Calculations on ordered In0.25Ga0.5Al0.25Se (P3m1, no. 156) (+2% (0001) biaxial strain) with PBE+D3(BJ) yield a unit-cell parameter a of 3.896 Å, a lattice parameter c of 32.07 Å, a theoretical density of 4.703 g cm⁻³, an avg. NN distance r_NN of 2.529 Å, a d_min(In–first shell) of 2.623 Å and a longest In–X distance (X = first-shell neighbor) of 2.659 Å.

With PBE, we obtain for a nanosheet of ordered ZrSSe0.5Te0.5 a workfunction of 4.97 eV.

With GW (G0W0@PBEsol), we obtain for cubic perovskite CaSnO3 (Pm-3m) a computed band gap of 3.57 eV. As measured, CaSnO3 (Pnma) has a band gap of 4.4 eV (powder, diffuse reflectance).

With PBE, we obtain for ZrCS (C2/m, no. 12) (-2% (001) biaxial strain) a unit-cell parameter a of 7.863 Å, a unit cell dimension b of 3.508 Å, a lattice parameter c of 6.839 Å, a theoretical density of 5.075 g cm⁻³, an avg. NN distance r_NN of 1.912 Å and a d_min(Zr–first shell) of 2.294 Å.

With PBEsol, we obtain for ordered Ge0.5Sn2.5N4 (R-3m, no. 166) a m_e* of 0.10 m_e.

Calculations on ordered Sn0.375Si0.625 (P3m1, no. 156) with PBEsol yield a density of states N(E) averaged over approximately E_F ± 0.2 eV of 0.219 states/eV per atom.

Calculations on Zr4Hf3N7 (Immm, no. 71) with LDA yield a computed band gap of 0.00 eV.

Calculations on CsCl-type AgLi with r2SCAN yield a ν_H of 0.363.

With PBE, we obtain for MnNaK2F6 (I4/mmm, no. 139) (+2.4% (001) biaxial strain) a strain perpendicular to the (001) plane of -1.255 %.

Calculations on InSc2Y3N6 (Cm, no. 8) (-2.25% (010) biaxial strain, out-of-plane dimension fixed) with PBEsol yield an avg. NN distance r_NN of 2.266 Å, a d_min(In–first shell) of 2.298 Å and a longest In–X distance (X = first-shell neighbor) of 2.399 Å.

Calculations on Co3Mn (P4/mmm, no. 123) with PET-OMat-S (machine-learned potential) yield an elastic constant C44 of 129.8 GPa, a ν_H of 0.286, a longitudinal sound velocity v_l (polycrystalline) of 5.417 km s⁻¹, a polycrystalline transverse sound velocity of 2.967 km s⁻¹ and a Debye temperature Θ_D from the average sound velocity of 437.4 K.

Calculations on NbScSi2 (Amm2, no. 38) (with the lattice vectors of ScNbGe2) with PBE yield a density of states N(E) averaged over approximately E_F ± 0.2 eV of 0.620 states/eV per atom and a Fermi-surface average of v_F of 3.553 10⁵ m/s.

Calculations on HfZrO4 (I41/a) with PBE (remark: doubtful: it includes the strain energy of another functional's geometry) yield a formation enthalpy of -3.38 eV/atom.

Calculations on ZnMnPb2O4 (P4/mmm, no. 123) with vdW-DF-C09 (remark: not the ground state) yield a largest on-site spin moment of 3.445 μ_B.

With revPBE, we obtain for YSc2InN4 (I4/mmm) a m_e* of 0.34 m_e.

With revPBE+D3(BJ), we obtain for BiGaCa3Ba3O2 (P-4m2, no. 115) a volume of 27.3 A^3/atom.

Calculations on MgZnO2 (F-43m) with PBE yield a formation enthalpy of -2.03 eV/atom.

With PBE, we obtain for Ag7InO4 (C2/m, no. 12) a mean Ag-site bond distance (CN = 2) of 2.099 Å.

Calculations on Zn2Ti (P63/mmc, no. 194) with PBE (remark: doubtful) yield a net magnetic moment μ of 0.41 μB per atom.

With GFN1-xTB (tight binding), we obtain for HfZrTi2Se8 (Pmm2) (-2% biaxial strain in the (001) plane) (remark: doubtful: it relaxed to a cell whose proportions differ from the given one's by over 8%) a volume of 24.0 A^3/atom.

Calculations on ordered In0.25Ga0.75Te0.375Se0.625 (P3m1, no. 156) with r²SCAN+D3(BJ) yield a computed E_g (direct) of 0.849 eV.

Calculations on Al8Ni4Th (I4/mmm, no. 139) with r2SCAN yield a computed band gap of 0.00 eV.

With LDA, we obtain for trigonal elemental selenium (P3121, no. 152) (+3% (0001) biaxial strain) (remark: doubtful: it relaxed to a cell whose proportions differ from the given one's by over 8%) a m_e* of 0.10 m_e.

With MACE-MPA-0 (machine-learned potential), we obtain for cubic barium metastannate (Pm-3m, no. 221) a polycrystalline shear modulus in the Voigt-Reuss-Hill approximation of 83.01 GPa, an E_VRH of 206.1 GPa, a ν_H of 0.241, a longitudinal sound velocity v_l (polycrystalline) of 5.945 km s⁻¹, a polycrystalline transverse sound velocity of 3.470 km s⁻¹ and a Debye temperature Θ_D from the average sound velocity of 468.3 K. When it is measured, the shear modulus is 99.9 GPa (ceramic, 298 K, 95% dense), the Young's modulus is 244 GPa (powder, ultrasonic pulse-echo), the Poisson's ratio is 0.22 (ceramic, 298 K, 95% dense, derived from measured E and G), the longitudinal speed of sound is 6.37 km/s (at 95% of full density, at room temperature, by ultrasonic pulse-echo, on a polycrystal), the transverse speed of sound is 3814 m/s (cubic, ceramic, ultrasonic pulse-echo) and the Debye temperature is 522 K (polycrystal, 95% dense, from elastic constants, ultrasonic pulse-echo sound speeds).